Computed values

We ran r2SCAN+rVV10 on CaSnSe2 (P4/mmm, #123) and found that its shear modulus is 31 GPa and its Young's modulus is 79 GPa. We ran r²SCAN on TiMnSi (P-62m, #189) and found that its density is 5.07 g/cm³, its energy above competing phases is -94 meV/atom, its cohesive energy is 4.85 eV/atom and its states at Fermi level is 0.44 per eV per atom. When the (100) surface plane of Ag2ZrO3 (C2/m, #12) is calculated with r²SCAN, the ionization potential is 5.63 eV. We ran HSE06 on PdSe (P42/mbc) and found that its calculated least direct gap is 0.99 eV. We ran r²SCAN on the (10-11) surface plane of ZrMoN2 (P63/mmc, #194) and found that its surface energy is 1.36 J/m². When dzharkenite (iron diselenide) is calculated with r2SCAN+rVV10, the density is 7.48 g/cm³, the energy above competing phases is 26 meV/atom and the cohesive energy is 3.76 eV/atom. In the lab, it shows a density of 7.34 g/cm³ (dzharkenite, pyrite type, from X-ray cell). When NaAu4In2 (I4/mmm, #139) is calculated with r²SCAN, the density is 12.08 g/cm³, the cohesive energy is 3.06 eV/atom and the states at Fermi level is 0.308 per eV per atom. We ran r²SCAN on Li4CaCr3O12 (I-42d, #122) and found that its net moment is 0.00 μB per atom. We ran HSE06 on Ba2TiO4 (dibarium titanate) (I4/mmm, #139) and found that its energy of formation is -3.09 eV per atom. As measured, Ba2TiO4 (P21/c) has a formation enthalpy of -2243 kJ/mol. We ran r2SCAN+rVV10 on the (110) surface plane of RbCuTe (P4/nmm, #129) and found that its surface energy is 0.28 J/m². We ran r2SCAN+rVV10 on RbNbO3 (rubidium niobate) (P4mm, #99) and found that its energy of formation is -2.76 eV per atom. We ran r2SCAN+rVV10 on Li3CuO3 (P42/mnm, #136) and found that its density is 3.25 g/cm³, its energy above competing phases is 302 meV/atom and its cohesive energy is 3.85 eV/atom. Experimentally, it has a density of 3.17 g/cm³ (Li3AuO3 type, powder). When Ru2Pd (P-3m1, #164) is calculated with r²SCAN, the bulk modulus is 269 GPa. We ran r2SCAN+rVV10 on Ca2LaCu4 (R-3m, #166) and found that its volume is 23.8 Å³ per atom. We ran r2SCAN+rVV10 on SrTh3RuS3 (P4/mmm, #123) and found that its density is 8.34 g/cm³, its energy above competing phases is 79 meV/atom, its cohesive energy is 6.33 eV/atom and its states at Fermi level is 0.63 per eV per atom. We ran r²SCAN on La2NS (P63/mmc, #194) and found that its energy of formation is -1.95 eV per atom.